* LiBO2 (I-42d), -1% uniaxial strain along [001]: DFT-PBEsol lattice constant a 4.207 Å, lattice constant c 6.466 Å, density 2.888 g/cm³, mean distance to the nearest neighbour 1.602 Å, shortest distance from O to its first shell of neighbours 1.485 Å, longest distance from O to its first shell of neighbours 1.485 Å; vs measured: unstrained LiBO2 (I-42d): a = 4.196, c = 6.511 Å (X-ray diffraction); unstrained LiBO2 (P21/c): density 2.18 g/cm³
* monoclinic TiHfY₂O₇ (C2/m), C2/m order with 100% unlike pairs: MACE-MPA-0 (machine-learned potential) shear modulus (Hill average) 36.60 GPa, Young's modulus (Hill average) 99.11 GPa, highest zone-centre vibration of the computed cell 792.3 cm⁻¹, energy relative to the Cm order 0.608 meV/atom, Poisson's ratio (Hill average) 0.354, longitudinal speed of sound in a polycrystal 5.759 km/s
* hexagonal MnB₂ (manganese diboride) (P6/mmm), -0.8% biaxial strain in the (0001) plane: DFT-r2SCAN net magnetic moment 0.00 μB/atom; vs measured: unstrained MnB2 (AlB2 type, P6/mmm): saturation moment per atom 0.0833 μB (bulk magnetic measurements)
* Ta2O5 (Cm), +3% shear strain between [100] and [010]: DFT-r2SCAN (remark: doubtful: the result may have an error that comes from the set-up or the analysis) longest distance from O to its first shell of neighbours 2.478 Å
* monoclinic NbTiHf₂O₈ (P2/m), on the lattice of Hf2TiVO8: DFT-PBE mean distance to the nearest neighbour 1.999 Å, mean distance from the Nb site to its 6 nearest neighbours 2.029 Å
* rhombohedral LiSbOS (R3m): vdW-DF-C09 lowest optical phonon at the zone centre (negative if imaginary) 12.73 cm⁻¹
* FeNiO2 (Fd-3m): PET-OMat-S (machine-learned potential) (remark: not the ground state) volume 10.0 Å³/atom
* orthorhombic GaTlSeTe (Fmmm), -0.8% uniaxial strain along [100]: DFT-PBEsol energy relative to the unstrained cell 0.418 meV/atom, uniaxial stress, positive in tension -0.570 GPa
* monoclinic ordered HgS₀.₅Se₀.₅ (Cm), +1.6% biaxial strain in the (010) plane: Stillinger-Weber (force field) volume 27.0 Å³/atom
* orthorhombic Cu₃Mn (Cmmm), +1.5% uniaxial strain along [010], other dimensions held: DFT-PBE (remark: not the ground state) density of states within about 0.2 eV of the Fermi level 0.456 states/eV per atom, mean Fermi velocity 4.559 10⁵ m/s, spin polarisation near the Fermi level -35.97 %, largest spin moment on one atom 3.415 μB
* TaNiGe2Si2 (F222): DFT (LDA) volume 14.3 Å³/atom
* tetragonal Co₂OSeI₂ (P4mm): DFT (LDA) net magnetic moment 0.34 μB/atom
* monoclinic Nb₃HfSi₄ (Pm): DFT-PBEsol formation energy -0.70 eV/atom
* tetragonal YSi₂TaO₈ (I4̄m2), +1% uniaxial strain along [100]: HSE06@PBE theoretical band gap 5.29 eV
* trigonal BiSbTe₂ (P3m1): MACE-MPA-0+D3(BJ) (machine-learned potential) formation energy -0.16 eV/atom
* tetragonal AlGa₂PAs₂ (I4̄m2), -1.2% biaxial strain in the (100) plane: PET-OMAD-S (machine-learned potential) energy relative to the unstrained cell 2.896 meV/atom, mean in-plane stress, positive in tension -1.778 GPa
* GaAlN2 (R-3m), +1% biaxial strain in the (0001) plane: DFT-PBEsol static dielectric constant 33.5
* tetragonal ordered Hf₀.₂₅Zr₀.₇₅O₂ (P4̄m2): DFT-PBE mean electron effective mass 0.88 m_e
* cubic STO, -1.5% uniaxial strain along [111]: DFT-PBEsol hole mass (harmonic mean over directions) 1.148 m_e, energy relative to the unstrained cell 2.503 meV/atom, uniaxial stress, positive in tension -4.323 GPa
* hexagonal gadolinia, +2% biaxial strain in the (0001) plane, other dimensions held: DFT-r2SCAN net magnetic moment 2.80 μB/atom
* orthorhombic BaTiO₃ (BTO) (Amm2), -4.5% biaxial strain in the (010) plane, other dimensions held: DFT-PBE static dielectric constant 44.8; vs measured: unstrained BaTiO3 (orthorhombic, Amm2): static permittivity 800 (213 to 268 K, approximate, below 1e8 Hz)
* rhombohedral ZrHfCN (R3m): SevenNet-0 (machine-learned potential) formation energy -1.41 eV/atom
* cubic ordered Mg₂Ge₀.₅Si₀.₅O₄ (F4̄3m): DFT (LDA) theoretical smallest direct gap 4.003 eV
* Nb3ZrCN3 (Pm), +1.2% biaxial strain in the (001) plane: DFT-PBEsol lattice constant a 5.320 Å, lattice constant b 3.066 Å, lattice constant c 5.424 Å, density 7.956 g/cm³, mean distance to the nearest neighbour 2.205 Å, shortest distance from Zr to its first shell of neighbours 2.257 Å